Calculated properties

compound & space group & case & functional & remark & result & experiment \\
\hline
CrTiCN & #8 & - & PET-OMat-S (machine-learned potential) & - & shear modulus (Hill average) 104.7 GPa; Young's modulus (Hill average) 271.2 GPa; Poisson's ratio (Hill average) 0.296; longitudinal speed of sound in a polycrystal 8.064 km/s; transverse speed of sound in a polycrystal 4.343 km/s; elastic Debye temperature 683.6 K & - \\
FeF$_2$ & #136 & - & PET-OMat-S (machine-learned potential) & - & shear modulus (Hill average) 33.15 GPa; Young's modulus (Hill average) 88.90 GPa; Poisson's ratio (Hill average) 0.341; longitudinal speed of sound in a polycrystal 5.815 km/s; transverse speed of sound in a polycrystal 2.858 km/s; elastic Debye temperature 408.5 K & Debye temperature 298 K \\
VMoSi4 & Cmmm & - & PET-OMat-S (machine-learned potential) & - & shear modulus (Hill average) 137.7 GPa; Young's modulus (Hill average) 330.7 GPa & - \\
AsPS3 & C2/m & - & PET-OMAD-S+D3(BJ) (machine-learned potential) & - & shear modulus (Hill average) 31.01 GPa; Young's modulus (Hill average) 70.60 GPa; Poisson's ratio (Hill average) 0.138 & - \\
rutile GeO2 & P42/mnm & - & DFT-PBE & - & shear modulus (Hill average) 123.9 GPa; Young's modulus (Hill average) 305.8 GPa; elastic constant C11 255.4 GPa; elastic constant C12 122.7 GPa; elastic constant C13 141.4 GPa & shear modulus 150.8 GPa (rutile structure, 298 K, isotropic average), Young's modulus 378 GPa (tetragonal), C11 337.2 GPa (single crystal, ultrasonics), C12 188.2 GPa (rutile structure, 298 K), C13 187.4 GPa (single crystal, ultrasonics) \\
strontium titanium rhenium oxide (Sr2TiReO6) & Fm-3m, #225 & - & MACE-MPA-0 (machine-learned potential) & - & shear modulus (Hill average) 76.05 GPa; Young's modulus (Hill average) 198.6 GPa; elastic constant C11 295.3 GPa; elastic constant C12 108.1 GPa; elastic constant C44 66.17 GPa; Poisson's ratio (Hill average) 0.306 & - \\
InAl$_5$ & #10 & - & MACE-MPA-0 (machine-learned potential) & - & shear modulus (Hill average) 15.80 GPa; Young's modulus (Hill average) 43.84 GPa & - \\
MgZnSe2 & P3m1 & - & PET-MAD-S 1.6 (machine-learned potential) & - & shear modulus (Hill average) 21.59 GPa; Young's modulus (Hill average) 56.98 GPa; elastic constant C11 83.04 GPa; elastic constant C12 38.78 GPa; elastic constant C13 33.36 GPa; elastic constant C33 96.90 GPa & - \\
HfSn$_4$S$_8$Se$_2$ & #156 & - & PET-MAD-S 1.6+D3(BJ) (machine-learned potential) & - & shear modulus (Hill average) 21.48 GPa; Young's modulus (Hill average) 53.97 GPa; elastic constant C11 126.6 GPa; elastic constant C12 39.13 GPa; elastic constant C13 11.58 GPa; elastic constant C33 33.06 GPa & - \\
Al$_2$SiO$_5$ & #63 & - & DFT-PBEsol & - & shear modulus (Hill average) 122.3 GPa; Young's modulus (Hill average) 310.1 GPa; energy relative to the P-1 structure 78.14 meV/atom & Al2SiO5 (sillimanite, Pnma): shear modulus 95.1 GPa (single crystal, Voigt average from single-crystal constants, Brillouin scattering), Young's modulus 235.9 GPa \\
TiVSi$_4$ & #22 & - & PET-MAD-S 1.6 (machine-learned potential) & - & shear modulus (Hill average) 130.8 GPa; Young's modulus (Hill average) 305.2 GPa & - \\
InGaN$_2$ & #123 & - & DFT-PBEsol & - & shear modulus (Hill average) 114.5 GPa; Young's modulus (Hill average) 286.9 GPa; elastic constant C11 366.9 GPa; elastic constant C12 69.92 GPa; elastic constant C13 140.7 GPa; elastic constant C33 303.6 GPa & - \\
MgZn$_4$S$_5$ & #160 & - & PET-OMAD-S (machine-learned potential) & - & shear modulus (Hill average) 28.46 GPa; Young's modulus (Hill average) 75.25 GPa; elastic constant C11 112.7 GPa; elastic constant C12 54.56 GPa; elastic constant C13 42.25 GPa; elastic constant C33 131.8 GPa & - \\
Al$_4$P$_3$As & #38 & - & GFN1-xTB (tight binding) & - & shear modulus (Hill average) 35.75 GPa; Young's modulus (Hill average) 91.60 GPa & - \\
VTi$_3$Si$_8$ & #25 & - & PET-OMAD-S (machine-learned potential) & - & shear modulus (Hill average) 95.84 GPa; Young's modulus (Hill average) 233.8 GPa; Poisson's ratio (Hill average) 0.220; longitudinal speed of sound in a polycrystal 7.917 km/s; transverse speed of sound in a polycrystal 4.743 km/s; elastic Debye temperature 654.3 K & - \\
Ca$_2$As & #139 & - & DFT-PBE & doubtful & shear modulus (Hill average) 30.50 GPa; Young's modulus (Hill average) 72.50 GPa; elastic constant C11 70.89 GPa; elastic constant C12 14.77 GPa; elastic constant C13 19.07 GPa; elastic constant C33 109.6 GPa & - \\
ZnAl$_2$O$_4$ spinel & #227 & - & SevenNet-0 (machine-learned potential) & - & shear modulus (Hill average) 89.61 GPa; Young's modulus (Hill average) 231.7 GPa; elastic constant C11 261.1 GPa; elastic constant C12 148.7 GPa; elastic constant C44 122.5 GPa; Poisson's ratio (Hill average) 0.293 & shear modulus 95.1 GPa (gahnite, Voigt-Reuss-Hill average, Brillouin scattering), Young's modulus 242 GPa (spinel, ceramic, fully dense), C11 295 GPa (spinel, single crystal, 298 K, Brillouin scattering), C12 163 GPa (spinel, single crystal, 298 K, Brillouin scattering), C44 139 GPa (spinel, single crystal, 298 K, Brillouin scattering) \\
Pb$_2$TeS & #166 & - & DFT (LDA) & - & shear modulus (Hill average) 31.05 GPa; Young's modulus (Hill average) 78.59 GPa; elastic constant C11 96.79 GPa; elastic constant C12 29.60 GPa; elastic constant C13 43.51 GPa & - \\
wurtzite InAs & - & - & GFN1-xTB (tight binding) & - & shear modulus (Hill average) 14.69 GPa; Young's modulus (Hill average) 40.34 GPa; elastic constant C11 73.03 GPa; elastic constant C12 44.61 GPa; elastic constant C13 37.64 GPa; elastic constant C33 91.01 GPa & InAs (F-43m): shear modulus 29.5 GPa (isotropic average of measured elastic constants), Young's modulus 74 GPa \\
RuAl$_2$ & #139 & - & DFT-PBEsol & - & shear modulus (Hill average) 127.4 GPa; Young's modulus (Hill average) 308.8 GPa; elastic constant C11 306.2 GPa; elastic constant C12 120.4 GPa; elastic constant C13 117.8 GPa; elastic constant C33 285.2 GPa & - \\
LuCuNI & #156 & - & PET-OMat-S+D3(BJ) (machine-learned potential) & - & shear modulus (Hill average) 36.23 GPa; Young's modulus (Hill average) 94.46 GPa; elastic constant C11 152.8 GPa; elastic constant C12 68.44 GPa; elastic constant C13 43.95 GPa; elastic constant C33 116.7 GPa & - \\
Heusler LiAg$_2$Sn & #225 & - & MACE-MPA-0 (machine-learned potential) & - & shear modulus (Hill average) 14.50 GPa; Young's modulus (Hill average) 40.19 GPa; elastic constant C11 61.46 GPa; elastic constant C12 57.06 GPa; elastic constant C44 38.44 GPa; Poisson's ratio (Hill average) 0.386 & - \\
Rb$_4$SnS$_4$ & #215 & fixed Cs$_4$SnS$_4$ cell & PET-MAD-S 1.6 (machine-learned potential) & - & shear modulus (Hill average) 8.16 GPa; Young's modulus (Hill average) 17.24 GPa; elastic constant C11 17.31 GPa; elastic constant C12 1.08 GPa; elastic constant C44 8.18 GPa; Poisson's ratio (Hill average) 0.057 & - \\
CuCl & #225 & - & DFT-PBEsol & - & shear modulus (Hill average) 10.20 GPa; Young's modulus (Hill average) 29.28 GPa; energy relative to the wurtzite structure 151.5 meV/atom; Poisson's ratio (Hill average) 0.435; longitudinal speed of sound in a polycrystal 4.121 km/s & CuCl (F-43m): shear modulus 8.9 GPa, Young's modulus 24.8 GPa; CuCl (zincblende, F-43m): Poisson's ratio 0.396 (Hill average from single-crystal stiffnesses, ultrasonic pulse), longitudinal speed of sound 3.512 km/s (Hill average from single-crystal stiffnesses, ultrasonic pulse) \\
Co2FeAl & Cmmm & Cmmm order with 67% unlike pairs & EAM (force field) & - & shear modulus (Hill average) 61.80 GPa; Young's modulus (Hill average) 162.7 GPa; highest zone-centre vibration of the computed cell 377.2 cm⁻¹; energy relative to the Cmmm order with 50% unlike pairs 6.519 meV/atom & - \\
Ta$_2$MoC$_3$ & #12 & - & PET-OMat-S (machine-learned potential) & - & shear modulus (Hill average) 181.7 GPa; Young's modulus (Hill average) 457.3 GPa; Poisson's ratio (Hill average) 0.259; longitudinal speed of sound in a polycrystal 6.687 km/s; transverse speed of sound in a polycrystal 3.817 km/s; elastic Debye temperature 568.5 K & - \\
HfTaSi$_2$ & #47 & - & PET-MAD-S 1.6 (machine-learned potential) & - & shear modulus (Hill average) 53.73 GPa; Young's modulus (Hill average) 142.8 GPa & - \\
Ni$_2$HgSn & #187 & - & PET-OMat-S (machine-learned potential) & - & shear modulus (Hill average) 45.21 GPa; Young's modulus (Hill average) 118.9 GPa; elastic constant C11 159.2 GPa; elastic constant C12 85.42 GPa; elastic constant C13 69.33 GPa; elastic constant C33 199.3 GPa & - \\
pyrite-type MgTe$_2$ & #205 & - & DFT-PBE & - & shear modulus (Hill average) 21.87 GPa; Young's modulus (Hill average) 55.04 GPa; elastic constant C11 65.12 GPa; elastic constant C12 24.39 GPa; elastic constant C44 22.93 GPa & - \\
Sn$_2$TeS & #123 & fixed Pb$_2$TeS cell & rev-vdW-DF2 & - & shear modulus (Hill average) 23.66 GPa; Young's modulus (Hill average) 56.97 GPa; elastic constant C11 63.17 GPa; elastic constant C12 28.95 GPa; elastic constant C13 5.16 GPa; elastic constant C33 83.64 GPa & - \\
Sc$_2$ZnO$_4$ spinel & - & - & rigid-ion Morse (force field) & - & shear modulus (Hill average) 75.79 GPa; Young's modulus (Hill average) 197.6 GPa; elastic constant C11 251.8 GPa; elastic constant C12 125.4 GPa; elastic constant C44 85.57 GPa; Poisson's ratio (Hill average) 0.303 & - \\
LiNiGa & #189 & - & PET-OMat-S (machine-learned potential) & - & shear modulus (Hill average) 32.45 GPa; Young's modulus (Hill average) 86.27 GPa; elastic constant C11 159.9 GPa; elastic constant C12 61.26 GPa; elastic constant C13 46.15 GPa; elastic constant C33 135.7 GPa & - \\